DFT results

According to PBEsol, Zn2CuMgSe4 (I-42m, tetragonal) (remark: doubtful: the average over energy may be far from the value at the Fermi level itself, and can even change the other way) has a N(E) within ~0.2 eV of EF of 0.618 states/eV per atom. At the LDA level, Ca2NaPO (P4/mmm, tetragonal) shows an enthalpy of formation of -1.90 eV/atom. At the HSE12s level, GaBaAs (P3m1, trigonal) shows a calculated minimum direct band gap of 0.948 eV. At the r2SCAN level, Sr4PbTe5 (I4/m) shows a mean atomic volume of 37.2 Å^3/atom. According to rev-vdW-DF2, LiRh2NiC (P4/mmm) has a N(E) within ~0.2 eV of EF of 0.848 states/eV per atom. According to r²SCAN-L, GaNb (Cmcm, orthorhombic) has a N(E) within ~0.2 eV of EF of 0.273 states/eV per atom and an avg. Fermi velocity vF of 4.056 10⁵ m/s. At the r2SCAN level, SnCu2Ca (P4/mmm, tetragonal) shows an in-plane ρ0 × λ (⊥ c) of 13.33 10⁻¹⁶ Ω m² and a ρ × λ parallel to the c axis of 5.905 10⁻¹⁶ Ω m². At the LDA+U level, CrNaCsCl6 (P312, trigonal) shows a net spin moment of 0.20 μB/atom. At the PBEsol level, Mn3MgSTe3 (Amm2, orthorhombic) (remark: not the ground state) shows a Debye temperature from elastic constants of 183.7 K. At the SevenNet-0+D3(BJ) (machine-learned potential) level, In2Ga2S3Se (Cm) shows a mean atomic volume of 24.7 Å^3/atom. At the r2SCAN level, NbLa2AsO8 (I-4m2, tetragonal) shows a static dielectric constant κ of 11.3. According to rev-vdW-DF2, ordered Ga0.5Al0.5BN2 (Cm, monoclinic) has a calculated minimum direct band gap of 3.643 eV. According to HSE06, Cu3Rh2 (R-3m, rhombohedral) has a calculated band-gap energy of 0.00 eV. According to rev-vdW-DF2, trigonal elemental selenium (+3% biaxial strain in the (0001) plane) has a lowest optical phonon frequency at Γ (imaginary shown as negative) of 114.8 cm⁻¹, an average κL at 300 K of 1.954 W m-1 K-1, a phonon thermal conductivity perpendicular to the c-axis at 300 K of 0.994 W m-1 K-1, a c-axis κ_lat at 300 K of 3.876 W m-1 K-1 and an average lattice thermal conductivity of the isotopically pure crystal at 300 K of 1.991 W m-1 K-1. When unstrained Se (A8, P3121) is measured, the thermal conductivity is 4.52 W/(m K) (along c). When unstrained Se (P3121) is measured, the thermal conductivity is 1.3 W/(m K) (in the basal plane, 300 K, compiled reference value). When unstrained Se (hexagonal, P3121) is measured, the thermal conductivity is 0.02 W/(cm K) (300 K). At the PBEsol level, BaCu2TiO3Se (P1) shows a lowest optical phonon frequency at Γ (imaginary shown as negative) of 78.94 cm⁻¹, an average high-frequency dielectric constant of 6.625 and a direction-averaged n(0) of 2.574. According to r²SCAN+D3(BJ), MoNb3S5Se3 (P3m1, trigonal) has a mean atomic volume of 20.1 Å^3/atom.